{"compound": "Ni3AgCuIn", "space_group": "P-6m2", "system": "2.5 GPa", "method": "DFT (PBEsol)", "DOS within ~0.2 eV of EF [states/eV per atom]": 0.631}
{"compound": "HfTiGe2Si2", "space_group": "C2", "system": "uniaxial strain ∥ [001]: -1.6%", "method": "r2SCAN meta-GGA", "DOS within ~0.2 eV of EF [states/eV per atom]": 0.317, "strain energy Es [meV per atom]": 4.066, "tension-positive uniaxial stress [GPa]": -4.939}
{"compound": "SnPb4Ge5", "space_group": "I-4", "method": "DFT-LDA", "DOS within ~0.2 eV of EF [states/eV per atom]": 0.138}
{"compound": "NbSSe", "system": "ultrathin sheet, biaxial in-plane strain ε = +1%", "method": "GFN1-xTB (tight binding)", "DOS within ~0.2 eV of EF [states/eV per atom]": 1.553, "strain energy Es [meV per atom]": 1.672, "mean normal membrane stress (tension positive) [N/m]": 0.694}
{"compound": "dhcp Al", "space_group": "P63/mmc", "method": "revPBE", "DOS within ~0.2 eV of EF [states/eV per atom]": 0.409, "⟨vF⟩ [10⁵ m/s]": 12.99}
{"compound": "NiRhCo2", "space_group": "P3m1", "method": "DFT (PBEsol)", "remark": "doubtful", "DOS within ~0.2 eV of EF [states/eV per atom]": 1.151}
{"compound": "NbVN2", "space_group": "Pmm2", "system": "+1.6% biaxial strain in (001), no Poisson relaxation", "method": "r2SCAN meta-GGA", "DOS within ~0.2 eV of EF [states/eV per atom]": 0.101, "strain energy Es [meV per atom]": 12.77, "average in-plane stress (σxx + σyy)/2 (tensile > 0) [GPa]": 12.64}
{"compound": "K2TiWO6", "space_group": "P4/mmm", "method": "DFT (PBEsol)", "DOS within ~0.2 eV of EF [states/eV per atom]": 0.082}
{"compound": "Ga3NAs2", "space_group": "P3m1", "method": "DFT (PBEsol)", "DOS within ~0.2 eV of EF [states/eV per atom]": 0.097, "G_Hill [GPa]": 38.33, "Young's modulus (Voigt–Reuss–Hill average) [GPa]": 99.64, "elastic stiffness c11 [GPa]": 127.7, "elastic stiffness c12 [GPa]": 63.41, "elastic stiffness c13 [GPa]": 47.03}
{"compound": "Fe2CoAu", "space_group": "P4/mmm", "system": "(110) in-plane biaxial strain of -1.5%", "method": "DFT (PBE)", "DOS within ~0.2 eV of EF [states/eV per atom]": 0.927, "⟨vF⟩ [10⁵ m/s]": 2.835, "spin polarization near the Fermi level [%]": -67.55, "highest spin magnetic moment among all atomic sites [μ_B]": 2.696, "strain energy Es [meV per atom]": 6.195, "average in-plane stress (σxx + σyy)/2 (tensile > 0) [GPa]": -5.166}
{"compound": "ordered GaTe0.5S0.5", "space_group": "P4/mmm", "method": "LDA+SOC", "remark": "doubtful", "DOS within ~0.2 eV of EF [states/eV per atom]": 0.400, "⟨vF⟩ [10⁵ m/s]": 6.510}
{"compound": "CoCuAl2", "space_group": "P4/mmm", "method": "DFT (PBEsol)", "DOS within ~0.2 eV of EF [states/eV per atom]": 0.528, "⟨vF⟩ [10⁵ m/s]": 4.587, "G_Hill [GPa]": 71.90, "Young's modulus (Voigt–Reuss–Hill average) [GPa]": 188.0, "elastic stiffness c11 [GPa]": 298.9, "elastic stiffness c12 [GPa]": 51.61}
{"compound": "PtNi", "space_group": "P4/nmm", "system": "lattice fixed to that of RuNi", "method": "DFT (PBEsol)", "DOS within ~0.2 eV of EF [states/eV per atom]": 1.545, "⟨vF⟩ [10⁵ m/s]": 2.798, "spin polarization near the Fermi level [%]": -45.11, "highest spin magnetic moment among all atomic sites [μ_B]": 0.657, "lab value": "unstrained Ni0.5Pt0.5 (alloy, Fm-3m): ordered moment 0.28 μB (for Ni, magnetic diffuse neutron scattering)"}
{"compound": "TaVC2", "space_group": "P-6m2", "method": "SCAN", "DOS within ~0.2 eV of EF [states/eV per atom]": 0.545, "⟨vF⟩ [10⁵ m/s]": 4.653}
{"compound": "LiScFe2O4", "space_group": "P4/mmm", "system": "4 GPa", "method": "DFT (PBE)", "DOS within ~0.2 eV of EF [states/eV per atom]": 0.450, "spin polarization near the Fermi level [%]": -58.94, "highest spin magnetic moment among all atomic sites [μ_B]": 2.496}
{"compound": "Ta3Al5", "space_group": "Pmmm", "system": "(010) in-plane biaxial strain of -1.2%", "method": "DFT (PBE)", "DOS within ~0.2 eV of EF [states/eV per atom]": 0.529, "strain energy Es [meV per atom]": 2.918, "average in-plane stress (σxx + σyy)/2 (tensile > 0) [GPa]": -2.186}
{"compound": "AuLi2AsTe4", "space_group": "P-42m", "system": "(110) in-plane biaxial strain of -1.6%", "method": "PBE+D4", "DOS within ~0.2 eV of EF [states/eV per atom]": 0.466, "strain energy Es [meV per atom]": 1.047, "average in-plane stress (σxx + σyy)/2 (tensile > 0) [GPa]": -0.271}
{"compound": "SnSi2Ge3", "space_group": "P3m1", "system": "uniaxial strain ∥ [1-100]: -1.5%", "method": "DFT (PBEsol)", "DOS within ~0.2 eV of EF [states/eV per atom]": 0.028, "strain energy Es [meV per atom]": 1.916, "tension-positive uniaxial stress [GPa]": -1.680}
{"compound": "NiAs-type CrTe", "space_group": "P63/mmc", "system": "(11-20) in-plane biaxial strain of -2.4%", "method": "BLYP", "DOS within ~0.2 eV of EF [states/eV per atom]": 0.705, "spin polarization near the Fermi level [%]": 29.96, "highest spin magnetic moment among all atomic sites [μ_B]": 3.064, "lab value": "unstrained CrTe (NiAs type, P63/mmc): ordered moment 2.45 μB (for Cr)"}
{"compound": "TiNbVN3", "space_group": "Imm2", "method": "DFT (PBEsol)", "DOS within ~0.2 eV of EF [states/eV per atom]": 0.554}
{"compound": "VTaO4", "space_group": "Cmmm", "method": "PW91", "DOS within ~0.2 eV of EF [states/eV per atom]": 0.521, "spin polarization near the Fermi level [%]": 97.09, "highest spin magnetic moment among all atomic sites [μ_B]": 1.783}
{"compound": "Hf3Zr3N4", "space_group": "C2/m", "system": "-3% uniaxial strain along [001]", "method": "DFT (PBE)", "DOS within ~0.2 eV of EF [states/eV per atom]": 0.399, "strain energy Es [meV per atom]": 12.72, "tension-positive uniaxial stress [GPa]": -9.447}
{"compound": "TiAl", "space_group": "P-6m2", "method": "DFT (PBEsol)", "DOS within ~0.2 eV of EF [states/eV per atom]": 1.298, "⟨vF⟩ [10⁵ m/s]": 2.894, "highest spin magnetic moment among all atomic sites [μ_B]": 0.000}
{"compound": "Cd2InAs", "space_group": "P63/mmc", "system": "at 2 GPa", "method": "DFT (PBEsol)", "DOS within ~0.2 eV of EF [states/eV per atom]": 0.352}